Computed values

manganese(II) sulfide in Cmc21, no. 36, neutral Mn self-interstitial (Mn_{i}), 32-site supercell by HSE06 (remark: doubtful) → calculated widest gap near the Fermi level 1.411 eV
orthorhombic barium iodide in Pnma, no. 62 by HSE06@PBE → calculated widest gap near the Fermi level 4.397 eV, calculated gap between filled and empty levels 4.397 eV
MoWS3Se in P3m1, no. 156 by HSE06@PBE → calculated widest gap near the Fermi level 1.204 eV, calculated gap between filled and empty levels 1.204 eV
Y2ScGaN4 in R-3m, no. 166 by HSE06 → calculated widest gap near the Fermi level 1.575 eV, calculated gap between filled and empty levels 1.575 eV
strontium orthotitanate in Immm, no. 71, neutral O vacancy (VO) (site 3 of 3), (100)-oriented, in-plane biaxial strain of -0.75%, supercell size 35 atoms by PBE0 (remark: doubtful: the moment doesn't fit the electron count, so bands are partly filled on this k-mesh) → calculated widest gap near the Fermi level 2.722 eV, calculated gap between filled and empty levels 0.000 eV, net spin moment of the cell 1.5 μB, largest spin moment on one atom 0.119 μB [observed: undoped Sr2TiO4 (I4/mmm): band gap 3.52 eV (powder, 295 K, diffuse reflectance)]
Li4SrSe2I2 in P4/mmm, no. 123, neutral I vacancy (VI) (4-fold site), 36-site supercell by HSE06@PBE → calculated widest gap near the Fermi level 1.890 eV, calculated gap between filled and empty levels 0.669 eV, net spin moment of the cell 1 μB, largest spin moment on one atom 0.021 μB
YSc4N5 in R-3m by HSE06 → calculated widest gap near the Fermi level 0.840 eV, calculated gap between filled and empty levels 0.840 eV
InAl2Sb3 in P3m1, neutral In-on-Al antisite (site 2 of 2), 24-atom cell by HSE06@PBE → calculated widest gap near the Fermi level 1.057 eV, calculated gap between filled and empty levels 1.057 eV
AlBNP in P3m1 by PBE0 → calculated widest gap near the Fermi level 1.863 eV, calculated gap between filled and empty levels 1.863 eV
antiferroelectric orthorhombic lead hafnate, neutral Hf vacancy (VHf), 40-site supercell by GGA-PBEsol → calculated widest gap near the Fermi level 1.388 eV, calculated gap between filled and empty levels 0.762 eV [observed: undoped PbHfO3 (perovskite, Pbam): band gap 3.4 eV (optical measurement)]
BaSrF4 in Pmn21, no. 31 by HSE06@PBE → calculated widest gap near the Fermi level 8.858 eV, calculated gap between filled and empty levels 8.858 eV
selenium in P3121, no. 152, neutral F in an interstitial position (F_{i}), 27-site supercell by PBE+D3(BJ) → calculated widest gap near the Fermi level 0.440 eV, calculated gap between filled and empty levels 0.000 eV [observed: undoped Se (P3121): band gap 1.8 eV (298 K)]
CdMgO2 in P3m1, neutral Mg-on-Cd antisite, 36-atom cell by HSE06 → calculated widest gap near the Fermi level 2.359 eV, calculated gap between filled and empty levels 2.359 eV
Ge5Si3 in P3m1, no. 156, neutral antisite Ge on the Si sublattice (GeSi) (site 2 of 3), 32-site supercell by HSE06@PBE → calculated widest gap near the Fermi level 0.869 eV, calculated gap between filled and empty levels 0.869 eV
HfSn3O8 in C2/m, no. 12, substitutional N on the O site (NO) (site 3 of 3), substitution level 1/16 by HSE06@PBE (remark: doubtful) → calculated widest gap near the Fermi level 3.090 eV
Sb2SeTe2, substitutional Br on the Se site (BrSe) in a sheet, in-plane strain εxx = εyy = +0.75%, 14.3% Br by GGA-PBE → calculated widest gap near the Fermi level 0.802 eV, calculated gap between filled and empty levels 0.000 eV